DFT results

compound	space group	method	remark	result	observed
Rb2TiSi6O15	Cc	r2SCAN meta-GGA	-	calculated Eg (direct) 4.16 eV	-
BiSnSbO6	P312	r2SCAN meta-GGA	-	avg. Bader charge (Bi) 2.11 e; avg. Bader charge (Sn) 2.56 e; avg. Bader charge (Sb) 3.04 e; avg. Bader charge (O) -1.29 e	-
Sm-type Y	-	r2SCAN meta-GGA	metallic, and in good metals electrons carry most of the heat	ratio of bulk to shear moduli (K/G) 1.49; longitudinal sound velocity 4.20 km s⁻¹; shear wave velocity 2.50 km s⁻¹; average sound velocity 2.77 km s⁻¹; Debye temperature 256 K; minimum lattice thermal conductivity 0.49 W/(m K)	Y (P63/mmc): longitudinal speed of sound = 4.3 km/s, transverse speed of sound = 2.52 km/s; Y (hcp, P63/mmc): Debye temperature = 219 K (298 K, diffraction, X-ray Debye-Waller factors)
intermetallic Ni6Cu5Zn	Immm	r2SCAN meta-GGA	-	main component Vzz of the EFG tensor at Zn -1.22 ×10²¹ V/m²; EFG asymmetry parameter η at the Zn site 0.01; absolute value of the nuclear quadrupole coupling constant of zinc 3.60 MHz; highest zero-field quadrupole resonance frequency of the Zn nuclei 1.08 MHz	-
HgAlIO6	P-31c	r2SCAN meta-GGA	-	absolute value of the nuclear quadrupole coupling constant of iodine 44.8 MHz; highest zero-field quadrupole resonance frequency of the I nuclei 13.4 MHz; main component Vzz of the EFG tensor at O 13.7 ×10²¹ V/m²; EFG asymmetry parameter η at the O site 0.53; absolute value of the nuclear quadrupole coupling constant of oxygen 8.50 MHz; highest zero-field quadrupole resonance frequency of the O nuclei 2.43 MHz	-
potassium sodium magnesium bromide (K2NaMgBr5)	Cmc21	r2SCAN+rVV10	-	electron effective mass me* along the a direction 0.33 m₀; electron m* (∥ c) 0.37 m₀; electron effective mass along the b axis 0.38 m₀	-
SrNi(SO4)2	R-3	r2SCAN+U shifted to the HSE06 gap	-	zero-frequency electronic refractive index 1.70; high-frequency dielectric constant 2.89; refractive index at 589 nm 1.71; zero-frequency electronic birefringence Δn(0) 0.018; Δn at 589 nm 0.019; Vd 71	-
intermetallic Mg2Pt9Au	P4/mmm	r2SCAN meta-GGA	-	bulk modulus K 216 GPa	-